Calculated properties

When CoTe2 (Pnnm) is measured, the volume is 21.60 Å³/atom (diffraction). When 1T-CoTe$_2$ is calculated with r2SCAN+rVV10, the cell volume per atom is 22.5 Å³ per atom.